CdAs2 (space group P21/c), (100) surface, 9.6 Å film / DFT (LDA) / ionization potential: 4.36 eV
InAlTe3 (space group R3m), Ga substituting for Al, 1 in 7 / DFT (LDA) (remark: doubtful: it includes the strain energy of another functional's geometry) / substitution energy E_sub: 0.63 eV
cubic InN, niobium atom occupying an indium lattice site, 1 in 16 / LAK / largest on-site spin moment: 0.000 μ_B
(010) orthorhombic TiCo surface (space group Pnma, #62), 6.1 Å film / SevenNet-l3i5 (machine-learned potential) / γ_surf: 1.69 J m⁻²
rhombohedral RhBiS2 (space group R-3m, #166), manganese atom occupying a rhodium lattice site, 14.3% Mn / hybrid DFT (HSE06) / DOS near E_F (about ±0.4 eV): 0.196 states/eV per atom / spin polarisation near the Fermi level: 28.64 % / total magnetic moment per cell: 4.352 μ_B / largest on-site spin moment: 4.314 μ_B
(100) tetragonal SrZn2P2 surface (space group I4/mmm, #139), 11.7 Å film / HISS / ionization potential: 4.13 eV; vs experiment: SrZn2P2 (P-3m1): ionisation energy 5 eV (powder, photoelectron yield spectroscopy)
tetragonal Mg2PdAu4Zn (space group P4/mmm, #123), indium atom occupying a gold lattice site, 1 in 16 / HSE12s (remark: doubtful) / DOS near E_F (about ±0.4 eV): 0.235 states/eV per atom
monoclinic As2Te5 (space group C2/m, #12), neutral tellurium monovacancy (2-fold site), 35-atom cell, As-rich / MS-B86bl (remark: doubtful: it includes the strain energy of another functional's geometry) / formation energy E_f: 0.46 eV
Mg4Pt2InAl (space group P-6m2) / r2SCAN+SOC / DOS near E_F (about ±0.4 eV): 0.289 states/eV per atom
trigonal BaScP2O8 (space group P-3m1, #164), neutral lithium in an interstitial position, 36-atom cell / DFT (r2SCAN) / DOS near E_F (about ±0.4 eV): 0.629 states/eV per atom
tetragonal CoB (space group I41/amd, #141), manganese atom occupying a cobalt lattice site, 1 in 16 / DFT (PBEsol) / DOS near E_F (about ±0.4 eV): 0.700 states/eV per atom / spin polarisation near the Fermi level: -13.23 % / total magnetic moment per cell: 3.593 μ_B / largest on-site spin moment: 1.466 μ_B
(110) tetragonal Mn2Fe3Pd3Ni2 surface (space group P4mm, #99), 5.7 Å film / DFT (r2SCAN) (remark: not the ground state) / net magnetic moment μ: 2.05 Bohr magnetons per atom